Task: estimate the GGA-PBE result for Hf2Sn2TeS3Se4 (P1).
Answer: conduction-band effective mass 0.61 mₑ

Q: What does GGA-PBEsol give for Sb substituting for Te (Sb(Te)) in a sheet of B2CTe (25% Sb substitution)?
A: The thickness between the outermost atoms is 3.235 Å, the mean dopant–neighbour distance over the 3 closest atoms is 2.278 Å and the change in the in-plane area per atom is -1.001 %.

Q: What does r²SCAN give for Mn substituting for Cd (next to 3 S and 1 Se) in Cd2HgS2Se (P3m1) (1 in 8)?
A: The unit-cell parameter a is 4.215 Å, the cell parameter along the c axis is 10.34 Å, the mean dopant–neighbour distance over the 4 closest atoms is 2.479 Å and the relative change in mean atomic volume is -1.256 %.

Task: estimate the r²SCAN result for a neutral monovacancy (V(Al)) (site 1 of 2) in dhcp aluminum (periodic cell with 36 atoms).
Answer: mean density of states in a window of roughly ±0.4 eV centred on E_F 0.385 states/eV per atom

Task: estimate the GGA-PBEsol result for the (100) face of AgInSe2 (silver indium diselenide) (No. 129) (slab thickness = 5.9 Å).
Answer: electron work function 4.78 eV

Task: estimate the HSE03 result for Sb substituting for Si (Sb(Si)) (site 5 of 6) in Si3CGe2 (No. 156) (5.56% Sb substitution) (remark: doubtful).
Answer: total spin magnetic moment of the cell 0.500 Bohr magnetons and largest local magnetic moment (spin contribution) 0.032 Bohr magnetons

Q: What does GGA-PBEsol give for PtNiSi2 (No. 6)?
A: The mean density of states in a window of roughly ±0.4 eV centred on E_F is 0.280 states/eV per atom.

Task: estimate the HSE06@PBE result for a 2D sheet of WMoS4 (No. 59) (layer number N = 1).
Answer: calculated band gap 2.35 eV
As measured, WMoS4 (alloy, P63/mmc) has an optical gap of 1.87 eV (1 layer, reflectance contrast at room temperature).

Q: What does GGA-PBE give for Mn2CoGaN (No. 123)?
A: The mean density of states in a window of roughly ±0.4 eV centred on E_F is 0.887 states/eV per atom, the spin polarisation near the Fermi level is -0.60 % and the largest local magnetic moment (spin contribution) is 1.539 Bohr magnetons.

Task: estimate the GGA-PBE result for the GaAl2As3 (100) surface (No. 44) (slab thickness = 10.2 Å).
Answer: mean nearest-neighbor separation 2.469 Å, z_max − z_min of the slab's atomic positions 8.612 Å and shortest interatomic contact 2.444 Å

Task: estimate the GGA-PBE result for the (100) surface of rutile VO2 (P42/mnm) (4.6 Å film).
Answer: mean density of states in a window of roughly ±0.2 eV centred on E_F 0.412 states/eV per atom, spin polarisation near the Fermi level 99.56 % and largest local magnetic moment (spin contribution) 1.040 Bohr magnetons

Task: estimate the LAK result for a 2D sheet of SiC (silicon carbide) (No. 187) (4 ML) (remark: doubtful).
Answer: ionization potential (IP) 5.36 eV
As measured, SiC (cubic, F-43m) has an ionisation energy of 7 eV (photoemission threshold).

Q: What does r²SCAN give for neutral Te on the Se site (Te(Se)) in Zn3SeTe2 (No. 156) (periodic cell with 24 atoms)?
A: The calculated max. energy gap near E_F is 1.303 eV and the calculated HOMO-LUMO energy gap ΔE_HL is 1.303 eV.

Task: estimate the r²SCAN result for chalcopyrite cadmium silicon arsenide.
Answer: bulk modulus B_0 69 GPa

Q: What does GGA-PBEsol give for a neutral O-site vacancy (V(O)) (next to 3 Cu and 1 Zn) in CuZnO2 (No. 156) (periodic cell with 36 atoms)?
A: The mean density of states in a window of roughly ±0.4 eV centred on E_F is 0.541 states/eV per atom.

Q: What does r²SCAN+D4 give for trigonal barium disilicide?
A: The mean density of states in a window of roughly ±0.4 eV centred on E_F is 0.282 states/eV per atom.

Task: estimate the HSE result for Al substituting for Ga (Al(Ga)) in ScInGaN3 (No. 156) (1 of 4 replaced).
Answer: calculated max. energy gap near E_F 2.943 eV and calculated HOMO-LUMO energy gap ΔE_HL 2.943 eV

Q: What does GGA-PBEsol give for Mg substituting for Zn (Mg(Zn)) (site 2 of 3) in Cd2Zn3S5 (No. 8) (1 of 9 replaced)?
A: The unit-cell parameter a is 6.785 Å, the length of lattice vector b is 3.917 Å, the cell parameter along the c axis is 16.34 Å, the mean dopant–neighbour distance over the 4 closest atoms is 2.451 Å and the relative change in mean atomic volume is 1.116 %.

Q: What does GGA-PBE give for the (100) surface of Ta2WMo2 (C2/m) (6.5 Å film)?
A: The surface energy per unit area is 3.08 J m-2.

Q: What does r²SCAN+D3(BJ) give for a 2D sheet of In4Se3S (No. 8) (layer number N = 1) (remark: doubtful)?
A: The E_vac − E_CBM is 4.20 eV.

Q: What does GGA-PBE give for InScN2 (No. 59)?
A: The heat of formation is -0.95 eV per atom.

Q: What does GGA-PBEsol give for the TiCo2Al2 (110) surface (No. 107) (slab thickness = 4.0 Å)?
A: The electron work function is 4.49 eV.

Q: What does GGA-PBEsol give for C substituting for N (C(N)) in LiH2N (No. 5) (1 of 8 replaced) (remark: doubtful)?
A: The largest local magnetic moment (spin contribution) is 0.394 Bohr magnetons.

Task: estimate the PBE+D3(BJ) result for Ge substituting for Si (8-fold site) in LaMg4Si3 (P4/mmm) (1 in 12) (remark: doubtful: it includes the strain energy of another functional's geometry).
Answer: substitutional energy -0.44 eV

Q: What does r²SCAN+rVV10 give for Bi substituting for vanadium (Bi(V)) in beta1-divanadium hydride (1 of 24 replaced)?
A: The mean density of states in a window of roughly ±0.4 eV centred on E_F is 0.561 states/eV per atom.

Task: estimate the HSE06@PBE result for the (10-10) surface of CdS (P63/mmc) (6.6 Å film).
Answer: E_vac − E_CBM 4.65 eV
In experiments on CdS (P63mc), the electron affinity is 4.5 eV (n-type).

Task: estimate the rSCAN result for a neutral As vacancy in Ga3P2As (I-4m2) (30-atom cell).
Answer: calculated max. energy gap near E_F 0.310 eV and calculated HOMO-LUMO energy gap ΔE_HL 0.000 eV

Q: What does GGA-PBE give for a 2D sheet of TiSnSe4 (No. 10) (4 ML) (remark: doubtful: it includes the strain energy of another functional's geometry)?
A: The energy of cleavage is 0.03 J m-2.

Q: What does optB86b-vdW give for Hf2TaNbC4 (No. 12) (remark: doubtful: it includes the strain energy of another functional's geometry)?
A: The heat of formation is -0.89 eV per atom.

Task: estimate the PBE+D3(BJ) result for a 2D sheet of HfZr2SnSe8 (No. 12) (2 ML).
Answer: ionization potential (IP) 5.64 eV

Q: What does TPSS give for the (001) face of carobbiite (potassium fluoride) (slab thickness = 13.5 Å)?
A: The ionization potential (IP) is 5.99 eV.
As measured, KF (Fm-3m) has an ionisation energy of 10.44 eV (photoelectric threshold).

Task: estimate the GGA-PBE result for Au4N3F3 (No. 5).
Answer: unit-cell parameter a 11.19 Å, length of lattice vector b 4.263 Å, cell parameter along the c axis 8.101 Å, crystallographic density D_x 9.514 g cm⁻³, mean nearest-neighbor separation 2.042 Å and conventional-cell β 126.8 °